Computed values

We ran PBE+U on Cd6MnO8 (Fm-3m) and found that its formation energy is -1.5 eV/atom. We ran DFT (PBEsol) on N2NbTi (C2/m) (-3% biaxial strain in the (001) plane) and found that its near-Fermi-level density of states (DOS, window half-width ≈ 0.4 eV) is 0.419 states/eV per atom, its E_strained − E_unstrained is 32.22 meV per atom and its average in-plane stress (tensile positive) is -17.84 GPa. We ran DFT (PBE) on KRbMn2F6 (Fm-3m) and found that its largest atomic spin magnetic moment is 4.404 Bohr magnetons. When NbSSe3Ta (P3m1) (+1.5% biaxial strain in the (0001) plane) is calculated with DFT-LDA, the computed band gap E_g is 0.0 eV. When cubic pyrochlore Cd2O7Re2 is calculated with r2SCAN meta-GGA, the net magnetization is 0.4 μ_B/atom. When ordered AlAs0.25Sb0.75 (Cm) (+1.5% biaxial strain in the (010) plane, other dimensions held) is calculated with GLLB-SC, the m_h* (harmonic average over directions) is 0.224 m_e. We ran PBE+U on CsMnO4Rb3 (P-1) and found that its largest atomic spin magnetic moment is 2.960 Bohr magnetons. When titanium orthosilicate (R-3m) is calculated with DFT (PBE), the formation energy is -2.9 eV/atom. We ran DFT (PBE) on F2LuN2Sb (P-4m2) and found that its mean atomic volume is 13 Å^3/atom. When AsGaNi2 (Pmn2_1) is calculated with DFT (PBEsol), the computed band gap E_g is 0.0 eV. When a two-dimensional structure of Pt2SSe5Sn is calculated with DFT (PBE), the lattice parameter a is 3.755 Å, the length of lattice vector b is 19.42 Å, the average distance from each atom to its closest neighbor is 2.513 Å, the thickness between the outermost atoms is 3.034 Å, the shortest center-to-vertex distance in the S coordination polyhedron is 2.408 Å and the longest S–X distance (X = first-shell neighbor) is 2.446 Å. We ran MACE-MPA-0 (machine-learned potential) on Al3GaIn2N6 (Cm) (-0.8% uniaxial strain along [010]) and found that its mean atomic volume is 12 Å^3/atom. We ran DFT (PBEsol) on InN6Sc2Y3 (Cm) (+3% shear strain between [100] and [010]) and found that its m_h* (harmonic average over directions) is 0.686 m_e, its E_strained − E_unstrained is 3.855 meV per atom and its τ_shear is 3.182 GPa. When CPTiW (P-6m2) (+1% uniaxial strain along [0001], other dimensions held) is calculated with LAK, the near-Fermi-level density of states (DOS, window half-width ≈ 0.2 eV) is 0.391 states/eV per atom. We ran DFT (PBEsol) on GeO4Ti (Cmmm) (at 5 GPa) and found that its mean atomic volume is 10 Å^3/atom. We ran r2SCAN meta-GGA on Ba2O9SrZr3 (P4/mmm) and found that its computed band gap E_g is 3.8 eV. When LuSe (P63/mmc) is calculated with DFT (PBE), the density of states at the Fermi level is 0.719 states/eV per atom and the mean Fermi speed is 4.324 10⁵ m/s. When zirconium disulfide (P6_3mc) is calculated with PBE+D3(BJ), the formation energy is -1.7 eV/atom. In the lab, ZrS2 (P-3m1) shows a formation enthalpy of -576.9 kJ/mol, or -1.993 eV per atom (at 298 K). We ran GW (G₀W₀@PBE) on cubic cesium lead bromide (Pm-3m) and found that its computed direct gap E_g,dir is 2.189 eV. When HfO8TiZr2 (Pm) (+2.4% biaxial strain in the (001) plane, other dimensions held) is calculated with DFT (PBEsol) (remark: doubtful), the electron effective mass m* is 3.34 m_e. When ordered InSe0.5S0.5 (P-6m2) is calculated with HSE06@PBE, the computed direct gap E_g,dir is 1.146 eV. We ran r2SCAN meta-GGA on BiLi2O6Sb (P4/m) and found that its m_h* (harmonic average over directions) is 1.588 m_e. When Al3LaPd (I4mm) is calculated with DFT (PBE), the computed band gap E_g is 0.0 eV. We ran GFN1-xTB (tight binding) on GeN4Si2 (Pm) (-2% biaxial strain in the (001) plane) (remark: doubtful) and found that its electron effective mass m* is 1.38 m_e.